DFT results

According to HSEsol, Cu$_2$ZnNiO$_4$ (copper zinc nickel oxide) (P4$_1$22, No. 91) has a mean atomic volume of 9.4 Å³ per atom. At the r²SCAN+rVV10 level, Sb$_2$Se (P-3m1, No. 164) shows a mean atomic volume of 29.0 Å³ per atom. At the HSE level, TiSiO$_4$ (Cmmm, No. 65) shows a mean atomic volume of 9.0 Å³ per atom. According to r²SCAN+rVV10, Cs$_4$Mg$_7$Sb$_{14}$ (cesium magnesium antimonide) (P23, No. 195) has a mean atomic volume of 35.0 Å³ per atom. At the r²SCAN level, ZrNbN2 (R-3m) shows a mean atomic volume of 11.4 Å³ per atom. According to r²SCAN, Zr11N12 (P-3m1) has a mean atomic volume of 12.4 Å³ per atom. According to r²SCAN, HfTaCN (P4/mmm, No. 123) has a mean atomic volume of 11.4 Å³ per atom. At the r²SCAN level, CaCoO$_3$ (calcium cobalt oxide) (Pnma, No. 62) shows a mean atomic volume of 10.0 Å³ per atom. According to r²SCAN, Sr$_2$CaTi$_3$Pd$_6$Sb$_6$ (P3m1, No. 156) has a mean atomic volume of 23.0 Å³ per atom. According to r²SCAN+rVV10, K$_3$CuMg$_2$Si$_2$O$_8$ (Pca2$_1$, No. 29) has a mean atomic volume of 14.1 Å³ per atom. According to r²SCAN, Ba3LaAlGeO8 (Pc) has a mean atomic volume of 16.2 Å³ per atom. According to r²SCAN, zinc blende CdSe (F-43m, No. 216) has a mean atomic volume of 28.9 Å³ per atom. In experiments on CdSe (P63mc), the volume is 28.05 Å³/atom (diffraction). At the r²SCAN+rVV10 level, CdGe$_8$Se$_2$ (P-3m1, No. 164) shows a mean atomic volume of 23.5 Å³ per atom. According to r²SCAN+U, Mn$_2$VO$_6$ (manganese vanadium oxide) (P4$_2$/mnm, No. 136) has a mean atomic volume of 9.5 Å³ per atom. According to r²SCAN, Ba$_3$Al$_4$O$_9$ (barium aluminum oxide) (P-1, No. 2) has a mean atomic volume of 15.9 Å³ per atom. According to r²SCAN, the Nb-Cu compound NbCu$_3$ (P4/nmm, No. 129) has a mean atomic volume of 13.2 Å³ per atom. According to r²SCAN+rVV10, PbSe4 (P212121) has a mean atomic volume of 28.8 Å³ per atom. According to HSE06+D3, PbS (lead sulfide) (Pnma, No. 62) has a mean atomic volume of 24.9 Å³ per atom. In the lab, PbS (Fm-3m) shows a volume of 26.06 Å³/atom (250 K, diffraction). According to r²SCAN+rVV10, Y$_4$C$_3$ (yttrium carbide) (I-43d, No. 220) has a mean atomic volume of 17.3 Å³ per atom. According to r²SCAN, the Sc-Zr-Ru compound ScZr$_7$Ru (R3, No. 146) has a mean atomic volume of 22.1 Å³ per atom. According to GGA-PBEsol, Li$_6$RhH$_8$ (lithium rhodium hydride) (Fm-3m, No. 225) has a mean atomic volume of 8.4 Å³ per atom. At the r²SCAN+rVV10 level, SrZn$_2$Sb$_2$ (strontium zinc antimonide) (C2/m, No. 12) shows a mean atomic volume of 26.0 Å³ per atom. Experiment gives SrZn2Sb2 (P-3m1) a volume of 27.06 Å³/atom (diffraction). At the r²SCAN level, Ir$_2$Si$_3$ (iridium silicide) (P2$_1$/m, No. 11) shows a mean atomic volume of 14.5 Å³ per atom. According to r²SCAN, ScTc2 (P63/mmc) has a mean atomic volume of 16.8 Å³ per atom.